PdTe (P6$_{3}$mc) was studied in optB88-vdW, where its cell volume per atom equals 28.0 Å³ per atom. In experiments on PdTe (P63/mmc), the volume is 21.17 Å³/atom (diffraction). Within PBEsol, CoNi$_{7}$Si$_{2}$Ge$_{2}$ (Pm) (at 15 GPa) is found to have a cell volume per atom of 10.3 Å³ per atom. AgCu$_{2}$Al$_{4}$ (R-3m) was studied in HISS, where its cell volume per atom equals 16.8 Å³ per atom. GaAl6NAs6 (Cm) (-2.4% uniaxial strain along [100]) was studied in r2SCAN, where its cell volume per atom equals 20.4 Å³ per atom. rock-salt InAs (Fm-3m) was studied in TM, where its cell volume per atom equals 22.4 Å³ per atom. When InAs (F-43m) is measured, the volume is 27.79 Å³/atom (diffraction). Y$_{2}$ScAlN$_{4}$ (C2/m) was studied in PBEsol, where its cell volume per atom equals 12.1 Å³ per atom. Within PBEsol, hcp Co (P63/mmc) is found to have a cell volume per atom of 10.3 Å³ per atom. In the lab, it shows a volume of 11.07 Å³/atom (diffraction). BaSrIn$_{2}$Sb$_{2}$ (P-3m1) was studied in r2SCAN, where its cell volume per atom equals 35.0 Å³ per atom. Within rVV10, C4H10N2S4 (P21/c) is found to have a cell volume per atom of 12.4 Å³ per atom. NbCoGe (Pnma) was studied in r2SCAN, where its cell volume per atom equals 13.9 Å³ per atom. Within PET-OMat-S (machine-learned potential), Nb$_{5}$Mn$_{4}$Co (P4/mmm) is found to have a cell volume per atom of 14.5 Å³ per atom. Within PBEsol, TaCu$_{5}$ (P-62m) is found to have a cell volume per atom of 12.5 Å³ per atom. Within rVV10, C$_{10}$H$_{18}$ (P2$_{1}$/c) (at 1 GPa) is found to have a cell volume per atom of 6.8 Å³ per atom. In experiments on C10H18 (P21/c) at ambient pressure, the volume is 7.68 Å³/atom (100 K, diffraction). Within r2SCAN, β-NbPt$_{3}$ (at 10 GPa) is found to have a cell volume per atom of 15.1 Å³ per atom. Experimentally, NbPt3 (P21/m) at ambient pressure has a volume of 15.35 Å³/atom (diffraction). Ag$_{2}$InAsTe$_{4}$ (I-4) was studied in r2SCAN, where its cell volume per atom equals 34.0 Å³ per atom. ScCoC$_{2}$ (P4/nmm) was studied in r2SCAN, where its cell volume per atom equals 10.0 Å³ per atom. Within r2SCAN+rVV10, Ca$_{2}$MgAg$_{4}$Ga$_{3}$ (P-4m2) is found to have a cell volume per atom of 20.8 Å³ per atom. Within BLYP, LaAuCu2 (R3m) is found to have a cell volume per atom of 21.7 Å³ per atom. C12H12S4 (P21/c) (at 2 GPa) was studied in r2SCAN+D3(BJ)-ATM (remark: doubtful: the cell isn't fully relaxed), where its cell volume per atom equals 9.2 Å³ per atom. Experiment gives C12H12S4 (P21/c) at ambient pressure a volume of 10.66 Å³/atom (296 K, diffraction). Within r2SCAN, anosovite-type Ta$_{3}$N$_{5}$ (-0.5% biaxial strain in the (100) plane) is found to have a cell volume per atom of 12.8 Å³ per atom. In experiments on unstrained Ta3N5 (Cmcm), the volume is 12.82 Å³/atom (diffraction). Cd$_{4}$Sb$_{2}$S (I4/mmm) was studied in BEEF-vdW, where its cell volume per atom equals 29.6 Å³ per atom. Within EAM (force field), FeCo3Pt (P21/m) (at 8 GPa) is found to have a cell volume per atom of 11.2 Å³ per atom. MnFe$_{14}$Si (Cmmm) (+2.25% uniaxial strain along [100]) was studied in PBEsol, where its cell volume per atom equals 10.8 Å³ per atom. Cd$_{4}$AgAl$_{3}$ (P4/mmm) was studied in vdW-DF3-opt1, where its cell volume per atom equals 19.1 Å³ per atom. Within r2SCAN, Ga$_{3}$Al$_{3}$P$_{4}$N$_{2}$ (P3m1) is found to have a cell volume per atom of 16.9 Å³ per atom. InGa$_{3}$Al$_{2}$N$_{6}$ (C222) (-2% biaxial strain in the (001) plane) was studied in PET-OMAD-S (machine-learned potential), where its cell volume per atom equals 11.5 Å³ per atom. Within PBEsol, Ni$_{8}$AgIn$_{3}$ (P-6m2) is found to have a cell volume per atom of 13.2 Å³ per atom. Within PBEsol, TaCoNi$_{2}$Al$_{4}$ (P4/mmm) is found to have a cell volume per atom of 12.9 Å³ per atom. Within PBEsol, Y4Ir3Au (P4/mmm) (at 6 GPa) is found to have a cell volume per atom of 19.3 Å³ per atom. Al3Se3S (R-3m) was studied in r2SCAN, where its cell volume per atom equals 20.6 Å³ per atom. In6AlP3As4 (R3m) was studied in r2SCAN, where its cell volume per atom equals 21.3 Å³ per atom. Within HSE06+D3, HgGaCl$_{4}$ (P-1) is found to have a cell volume per atom of 29.4 Å³ per atom.